Simulation summary

Co<sub>2</sub>Al<sub>5</sub> [P6<sub>3</sub>/mmc]; revPBE; atomic volume 14.1 Å³ per atom [observed: volume = 13.67 Å³/atom (diffraction)]